Simulation summary

1. YAlO3 (Pnma): AFQMC on the volume (with the RPA's size correction) B$_0$ (AFQMC) 206.9 GPa, AFQMC equilibrium volume 10.21 Å^3/atom, ΔV/V (AFQMC − DFT) 0.3 % [expt.: bulk modulus 192 GPa (isothermal equation of state from diffraction to 8.8 GPa); YAlO3 (P63/mmc): volume 12.34 Å³/atom (diffraction)]
2. AgMg$_2$AlSe$_4$ (I$\bar{4}$2m): AFQMC on the volume (with the RPA's size correction) B$_0$ (AFQMC) 56.2 GPa, AFQMC equilibrium volume 25.18 Å^3/atom, ΔV/V (AFQMC − DFT) -1.1 %
3. wurtzite ZnTe (P6$_3$mc): AFQMC on the volume (with the RPA's size correction) B$_0$ (AFQMC) 52.3 GPa, AFQMC equilibrium volume 28.38 Å^3/atom, ΔV/V (AFQMC − DFT) -0.7 % [expt.: volume 27.59 Å³/atom (diffraction); ZnTe (F-43m): bulk modulus 51 GPa]
4. Ca$_2$H$_3$I (P$\bar{3}$m1): AFQMC on the volume (with the RPA's size correction) B$_0$ (AFQMC) 40.4 GPa, AFQMC equilibrium volume 16.52 Å^3/atom, ΔV/V (AFQMC − DFT) 0.5 %
5. wurtzite-derived Zn$_3$MoN$_4$: AFQMC on the volume (with the RPA's size correction) B$_0$ (AFQMC) 152.3 GPa, AFQMC equilibrium volume 12.30 Å^3/atom, ΔV/V (AFQMC − DFT) 1.7 % [expt.: volume 12.33 Å³/atom (295 K, diffraction)]
6. tetragonal SrMoO$_4$: AFQMC on the volume (with the RPA's size correction) B$_0$ (AFQMC) 70.5 GPa, AFQMC equilibrium volume 14.50 Å^3/atom, ΔV/V (AFQMC − DFT) -0.8 % [expt.: bulk modulus 73 GPa, volume 14.64 Å³/atom (298 K, diffraction)]
7. CaCd2P2 (P-3m1): AFQMC on the volume (with the RPA's size correction) B$_0$ (AFQMC) 65.8 GPa, AFQMC equilibrium volume 22.07 Å^3/atom, ΔV/V (AFQMC − DFT) -1.6 % [expt.: volume 22.28 Å³/atom (diffraction)]
8. RbLiCdO$_2$ (C2/m): AFQMC on the volume (with the RPA's size correction) B$_0$ (AFQMC) 55.2 GPa, AFQMC equilibrium volume 16.13 Å^3/atom, ΔV/V (AFQMC − DFT) -0.6 %
9. Ba$_2$AgO$_2$Cl (R$\bar{3}$m): AFQMC on the volume (with the RPA's size correction) B$_0$ (AFQMC) 43.3 GPa, AFQMC equilibrium volume 25.79 Å^3/atom, ΔV/V (AFQMC − DFT) 0.9 %
10. MgCN$_2$ (R$\bar{3}$m): AFQMC on the volume (with the RPA's size correction) B$_0$ (AFQMC) 95.5 GPa, AFQMC equilibrium volume 10.88 Å^3/atom, ΔV/V (AFQMC − DFT) 0.2 %
11. Al$_2$GeS (I$\bar{4}$2d): AFQMC on the volume (with the RPA's size correction) B$_0$ (AFQMC) 69.5 GPa, AFQMC equilibrium volume 21.86 Å^3/atom, ΔV/V (AFQMC − DFT) -0.1 %
12. Mg$_2$ZnP$_2$ (P3m1): AFQMC on the volume (with the RPA's size correction) B$_0$ (AFQMC) 66.5 GPa, AFQMC equilibrium volume 18.29 Å^3/atom, ΔV/V (AFQMC − DFT) 0.0 %
13. Mg$_2$AsF (P2$_1$/m): AFQMC on the volume (with the RPA's size correction) B$_0$ (AFQMC) 42.2 GPa, AFQMC equilibrium volume 16.90 Å^3/atom, ΔV/V (AFQMC − DFT) -0.5 %
14. BiSc(BO$_3$)$_2$ (R$\bar{3}$): AFQMC on the volume (with the RPA's size correction) B$_0$ (AFQMC) 148.5 GPa, AFQMC equilibrium volume 11.32 Å^3/atom, ΔV/V (AFQMC − DFT) 0.1 %
15. double perovskite Ba$_2$YNbO$_6$: AFQMC on the volume (with the RPA's size correction) B$_0$ (AFQMC) 148.9 GPa, AFQMC equilibrium volume 15.05 Å^3/atom, ΔV/V (AFQMC − DFT) -0.6 % [expt.: volume 14.99 Å³/atom (diffraction)]
16. BaMg2Bi2 (P-3m1): AFQMC on the volume (with the RPA's size correction) B$_0$ (AFQMC) 35.5 GPa, AFQMC equilibrium volume 33.44 Å^3/atom, ΔV/V (AFQMC − DFT) -2.5 % [expt.: volume 33.63 Å³/atom (diffraction)]
17. CdZrF$_6$ (Fm$\bar{3}$m): AFQMC on the volume (with the RPA's size correction) B$_0$ (AFQMC) 74.8 GPa, AFQMC equilibrium volume 18.79 Å^3/atom, ΔV/V (AFQMC − DFT) -0.8 %
18. CuPN2 (I-42d): AFQMC on the volume (with the RPA's size correction) B$_0$ (AFQMC) 232.8 GPa, AFQMC equilibrium volume 9.60 Å^3/atom, ΔV/V (AFQMC − DFT) 0.3 %
19. ZnBeSi$_2$N$_4$ (I$\bar{4}$): AFQMC on the volume (with the RPA's size correction) B$_0$ (AFQMC) 215 GPa, AFQMC equilibrium volume 9.34 Å^3/atom, ΔV/V (AFQMC − DFT) 0.6 %
20. CsNaCdS$_2$ (I$\bar{4}$m2): AFQMC on the volume (with the RPA's size correction) B$_0$ (AFQMC) 21.9 GPa, AFQMC equilibrium volume 27.29 Å^3/atom, ΔV/V (AFQMC − DFT) -2.9 %
21. calcite-type ScBO$_3$ (R$\bar{3}$c): AFQMC on the volume (with the RPA's size correction) B$_0$ (AFQMC) 166 GPa, AFQMC equilibrium volume 9.98 Å^3/atom, ΔV/V (AFQMC − DFT) -0.4 % [expt.: bulk modulus 166 GPa (synchrotron powder XRD in a diamond anvil cell at room temperature), volume 9.93 Å³/atom (diffraction)]
22. BaMg$_2$Sb$_2$ (P$\bar{3}$m1): AFQMC on the volume (with the RPA's size correction) B$_0$ (AFQMC) 41.4 GPa, AFQMC equilibrium volume 31.78 Å^3/atom, ΔV/V (AFQMC − DFT) -2.4 % [expt.: volume 31.92 Å³/atom (diffraction)]
23. Li$_2$AgSb (F$\bar{4}$3m): AFQMC on the volume (with the RPA's size correction) B$_0$ (AFQMC) 59.1 GPa, AFQMC equilibrium volume 17.67 Å^3/atom, ΔV/V (AFQMC − DFT) -0.9 % [expt.: volume 17.83 Å³/atom (diffraction)]
24. BaP$_3$ (C2/m): AFQMC on the volume (with the RPA's size correction) B$_0$ (AFQMC) 46.2 GPa, AFQMC equilibrium volume 24.39 Å^3/atom, ΔV/V (AFQMC − DFT) -0.8 %